Calculated properties

HSE06 predicts that tetragonal SnCu2As2 in I-42d, #122 (keeping the Cu2GeAs2 lattice) has a calculated band gap Eg of 0.00 eV.
HSE06 gives rhombohedral CoGeO3 (cobalt metagermanate) in R32, #155 (in the ferromagnetic phase) a calculated band gap Eg of 2.87 eV.
r²SCAN-L predicts that orthorhombic Al4CoRu3 in Cmmm, #65 has a mean atomic volume of 12.9 Å^3/atom.
r²SCAN+D3(BJ) predicts that rhombohedral GeTiSe3 in R-3, #148 has a cell length a of 6.363 Å, a unit cell dimension c of 19.42 Å, a density of 5.230 g/cm3, a mean nearest-neighbour (NN) spacing of 2.422 Å, a shortest Ti nearest-neighbour distance of 2.624 Å and a largest Ti–ligand distance in the first coordination shell of 2.627 Å.
r²SCAN+rVV10 gives rhombohedral ZnSnSeTe in R3m, #160 an E_f of -0.37 eV per atom.
SCAN gives rhombohedral GaInAg2Y4 in R-3m, #166 a calculated band gap Eg of 0.00 eV.
HSE06 predicts that orthorhombic AlPtCoRh in Pmmm, #47 (spiral magnetic structure, 120° turn angle) has a maximum site-projected spin moment of 2.338 μ_B.
r2SCAN gives tetragonal TaTi5Sb2 in P-4m2, #115 (uniaxial strain ε = +1% along [001]) a cell length a of 5.189 Å, a unit cell dimension c of 5.299 Å, a density of 7.724 g/cm3, a mean nearest-neighbour (NN) spacing of 2.667 Å, a shortest Ti nearest-neighbour distance of 2.565 Å and a largest Ti–ligand distance in the first coordination shell of 3.333 Å.
r2SCAN gives trigonal Fe3Mn8Nb in P3m1, #156 (remark: doubtful: it relaxed to a cell whose proportions differ from the given one's by over 8%) a c13 of 32.87 GPa, a c33 of 194.9 GPa, a c44 of 77.97 GPa, a maximum site-projected spin moment of 3.184 μ_B, a ν (Hill average) of 0.116 and a polycrystalline longitudinal elastic wave velocity vl of 5.053 km/s.
r2SCAN predicts that D019 Fe3Ge in P6_3/mmc, #194 has a DOS within ~0.2 eV of EF of 0.529 states/eV per atom, a spin polarization near EF of -24.73 % and a maximum site-projected spin moment of 2.633 μ_B. As measured, Fe3Ge (P63/mmc) has an ordered moment of 2 μB (hexagonal kagome, Mn3Sn type, for Fe).
r2SCAN predicts that rhombohedral SnSc2CdO6 in R3, #146 (keeping the MgSc2SnO6 lattice) has a bulk modulus K of 232 GPa.
SOGGA gives LaLi3Al2 in P6/mmm (+0.5% uniaxial strain along [11-20]) a mean atomic volume of 20.2 Å^3/atom.